How well do first-principles methods describe CaTi2O4-type MgAl2O4?

Bulk modulus: expt.: 204 GPa (powder, X-ray diffraction in a helium-loaded diamond anvil cell) | calculated: AFQMC on the volume (with the RPA's size correction) 208 GPa; DFT-PBEsol 208.4 GPa; SevenNet-0+D3(BJ) (machine-learned potential) 207.9 GPa; rigid-ion Morse (force field) 233.2 GPa; SevenNet-l3i5+D3(BJ) (machine-learned potential) 204.2 GPa; DFT-r2SCAN 218 GPa